Simulation summary

2H-CuAlO$_2$ (P6$_3$/mmc); PBEsol+D3(BJ); mean atomic volume 10 Å^3/atom; vs expt.: volume 9.99 Å³/atom (diffraction)
CrCo$_2$Al (Fm$\bar{3}$m), +1.6% (001) biaxial strain; PET-OMat-S (machine-learned potential); mean atomic volume 12 Å^3/atom
Au$_2$Ag (P6$_3$/mmc); DFT (LDA); density of states N(E) averaged over approximately E$_F$ ± 0.2 eV 0.255 states/eV per atom
SnSi2Ge3 (P3m1), -0.5% uniaxial strain along [0001]; DFT (LDA); strain energy E$_s$ 0.256 meV per atom; applied uniaxial stress (σ > 0 for tension) -0.722 GPa
BaFe2TiO6 (R3); PET-OMat-S (machine-learned potential) (remark: without LO-TO splitting); highest phonon wavenumber at q = 0 (without LO–TO splitting) 657 cm⁻¹
H$_4$CaMgO$_4$ (C2/m); LDA+U; lowest zone-centre optic mode frequency (negative when imaginary) -424.3 cm⁻¹
Zn2Cd2SeTe3 (C2); PET-OMAD-S+D3(BJ) (machine-learned potential); lowest zone-centre optic mode frequency (negative when imaginary) 37.50 cm⁻¹
In$_3$PSb$_2$ (I4/mmm); DFT (PBE); density of states N(E) averaged over approximately E$_F$ ± 0.2 eV 0.610 states/eV per atom